1. layered LiCoO2 (space group R-3m): GW (G0W0 from PBEsol) calculated energy gap 1.8 eV
2. CuAu-ordered GaAlN2: PBE+D3(BJ) calculated energy gap 2.7 eV
3. wurtzite AlP (space group P63mc): HSE06@PBE calculated energy gap 2.7 eV; vs expt.: AlP (zincblende, F-43m): band gap 2.45 eV (298 K, indirect)
4. rhombohedral Hg4Sb (space group R-3m): GGA-PBE calculated energy gap 0.0 eV
5. orthorhombic CsInSeTe (space group Pmm2): GGA-PBE (remark: doubtful: the gap is so narrow that the bands may be crossed or inverted) calculated energy gap 0.0 eV
6. tetragonal HfZrO4 (space group P-4m2), +2.4% biaxial strain in the (100) plane: GGA-PBEsol calculated energy gap 4.2 eV
7. BaAl2SnO6 (space group R32): PBE+U calculated energy gap 0.3 eV
8. orthorhombic Mo4IrPt2Ag (space group Pmm2), +1.5% biaxial strain in the (001) plane: GGA-PBE calculated energy gap 0.0 eV
9. trigonal TiSSe (space group P-3m1), +2% uniaxial strain along [1-100], other dimensions held: DFT-LDA calculated energy gap 0.0 eV
10. rhombohedral Pb2SSe (space group R3m): GGA-PBEsol calculated energy gap 0.7 eV; vs expt.: PbS0.5Se0.5 (alloy, Fm-3m): band gap 0.33 eV (300 K)
11. In4GaAlP6 (space group Cm): HSE06 hybrid DFT calculated energy gap 1.9 eV
12. hexagonal NbSTe (space group P-6m2), +3.6% shear strain between [1-100] and [0001]: r2SCAN+rVV10 calculated energy gap 0.0 eV